First-principles data

## ordered AuTe0.5Se0.25S0.25 in No. 8
vdW-DF3-opt1 results
theoretical band gap E_g: 0.00 eV

## Fe5Ga intermetallic in No. 65, -0.8% biaxial strain in the (001) plane
r2SCAN meta-GGA results
remark: without LO-TO splitting
ω_max(Γ): 306 cm^-1

## ordered Hf0.5Zr0.5Pd2 in No. 65
HISS results
theoretical band gap E_g: 0.00 eV

## Zr2TiSSe5 in No. 8
vdW-DF-cx results
remark: doubtful: the gap is so narrow that the bands may be crossed or inverted
theoretical band gap E_g: 0.04 eV

## cubic perovskite BaNbO3 in Pm-3m, at 10 GPa
DFT (PBEsol) results
remark: without LO-TO splitting
ω_max(Γ): 608 cm^-1

## lithium zinc scandium selenide LiZn2ScSe4 in No. 121
optB88-vdW results
m_e*: 0.30 m_e

## Y2TeSeF2 in C2/m
r2SCAN meta-GGA results
remark: doubtful
m_e*: 0.51 m_e

## Nb3Mo3PtAl intermetallic in No. 146
r2SCAN+SOC results
remark: doubtful: the average over energy may be far from the value at the Fermi level itself, and can even change the other way
DOS within ~0.2 eV of E_F: 1.118 states/eV per atom

## Mo2Si3C5 in R3m
optB88-vdW results
remark: doubtful: it includes the strain energy of another functional's geometry
formation energy: 0.14 eV atom⁻¹

## Ti2AgAl3 intermetallic in No. 166
r2SCAN meta-GGA results
volume per atom: 16.2 Å^3/atom

## corundum V2O3 in R-3c
mBEEF results
DOS within ~0.2 eV of E_F: 0.582 states/eV per atom
electron spin polarization in an energy window around E_F: 99.97 %
largest local spin magnetic moment μ_spin: 1.958 Bohr magnetons
measured: ordered moment 1.2 μB (for V)

## BaCa2La in P4/mmm
DFT (PBEsol) results
remark: without LO-TO splitting
ω_max(Γ): 147 cm^-1

## BeMgGeTe4 in No. 82
HSE06 hybrid DFT results
remark: without LO-TO splitting
ω_max(Γ): 451 cm^-1

## ordered SnMoS0.5Se3.5 in No. 156
rMS-RPBEl results
DOS within ~0.4 eV of E_F: 0.241 states/eV per atom

## strontium aluminum oxide Sr2AlO4 in No. 139
DFT (PBEsol) results
formation energy: -2.75 eV atom⁻¹

## vanadium zinc nitride V2ZnN in No. 194, on the lattice of Ti2ZnN
r2SCAN meta-GGA results
ρ(300 K): 50.4 micro-ohm cm

## TaNb4CN4 in No. 156
MACE-MPA-0 (machine-learned potential) results
K_0: 357 GPa

## sodium zinc arsenide NaZnAs in No. 186
DFT (PBEsol) results
density: 4.805 g/cm^3
⟨d_NN⟩: 2.649 Å
a: 4.266 Å
unit-cell edge length c: 7.161 Å
average As-site bond length (10 nearest neighbors): 2.890 Å

## XeF2 in I4/mmm
HSE06+BSE results
lowest direct exciton binding energy: 3.503 eV
optical gap (lowest bright exciton): 2.756 eV

## barium strontium cadmium bromide BaSrCdBr6 in No. 44
GAM results
m_e*: 0.44 m_e

## rhombohedral perovskite LaAlO3, +2% uniaxial strain along [11-20], other dimensions held
HSE06+BSE results
n(589 nm) with excitonic effects: 2.159
measured: unstrained LaAlO3 (R-3c): refractive index 2 (at 1240 nm, spectroscopic ellipsometry)

## aluminum tantalum oxide AlTaO4 in No. 65
DFT (PBEsol) results
maximum zone-centre phonon frequency ω_max of the modelled cell: 838.3 cm^-1

## rock-salt YP in Fm-3m
DFT-LDA results
Poisson's ratio (Voigt–Reuss–Hill average): 0.224
polycrystalline longitudinal sound velocity: 6.290 km/s
polycrystalline transverse sound velocity: 3.749 km/s
Debye temperature (elastic): 444.2 K

## Fe3Al2Pb in P-6m2
r2SCAN meta-GGA results
density: 7.214 g/cm^3
⟨d_NN⟩: 2.521 Å
a: 5.077 Å
unit-cell edge length c: 4.421 Å
average Al-site bond length (6 nearest neighbors): 2.578 Å

## MgCN2 in P63/mmc, -1.2% uniaxial strain along [1-100]
DFT (PBEsol) results
volume per atom: 10.8 Å^3/atom

## PdCu2 intermetallic in No. 12, +2.4% uniaxial strain along [100]
DFT (PBEsol) results
DOS within ~0.2 eV of E_F: 0.380 states/eV per atom
strain energy: 2.498 meV per atom
uniaxial tensile stress (negative in compression): 2.592 GPa

## cadmium gallium sulfide Cd2Ga2S5 in No. 164
BEEF-vdW results
remark: doubtful
direction-averaged hole mass m_h (harmonic mean): 0.910 m_e

## Ta2Pd intermetallic in No. 139
PET-OMat-S (machine-learned potential) results
remark: doubtful: the cell is unstable against strain in DFT
C11: 282.4 GPa
C12: 120.3 GPa
C13: 153.3 GPa
C33: 269.1 GPa
C44: 52.35 GPa

## Ta4Pt intermetallic in No. 166
DFT (PBEsol) results
C33: 364.1 GPa
C44: 66.94 GPa
Poisson's ratio (Voigt–Reuss–Hill average): 0.369
polycrystalline longitudinal sound velocity: 4.202 km/s
polycrystalline transverse sound velocity: 1.915 km/s
Debye temperature (elastic): 249.9 K

## anti-rutile Ti2N
optB88-vdW results
volume per atom: 12.4 Å^3/atom
measured: volume 12.37 Å³/atom (diffraction)

## Ta3NiPt intermetallic in No. 42
HSE06 hybrid DFT results
theoretical band gap E_g: 0.00 eV

## CaMg2Pd3 intermetallic in No. 123
optPBE-vdW results
remark: without LO-TO splitting
ω_max(Γ): 274 cm^-1